First-principles data

PtB in P-3m1; r2SCAN; cell volume per atom 11.6 Å³/atom; vs expt.: PtB (P63/mmc): volume 9.91 Å³/atom (diffraction)
PbSn2TeSe2 in I4/mmm; PBEsol; cell volume per atom 29.0 Å³/atom
CaPtGe in Imm2, (100) surface, 4.3 Å film; HSE06 (remark: doubtful: it includes the strain energy of another functional's geometry); γ_surf 0.99 J/m2
Nb6VPt in I4/mmm; PBEsol; bulk elastic modulus 202 GPa
Ba2Bi2O2Te3 in C2/m, (010) surface, 4.3 Å film; optPBE-vdW (remark: doubtful: it includes the strain energy of another functional's geometry); γ_surf 0.44 J/m2
Ti2Ru in Cmcm; vdW-DF-cx; DOS within ~0.2 eV of EF 0.807 states/eV per atom
Sc5ZrN6 in C2/m, C dopant on a N site (site 2 of 2), 1 in 18; HSE03; DOS within ~0.4 eV of EF 0.088 states/eV per atom
BaSr3Cu2 in C2/m, (110) surface, 8.3 Å film; PBEsol; E_vac − EF 2.60 eV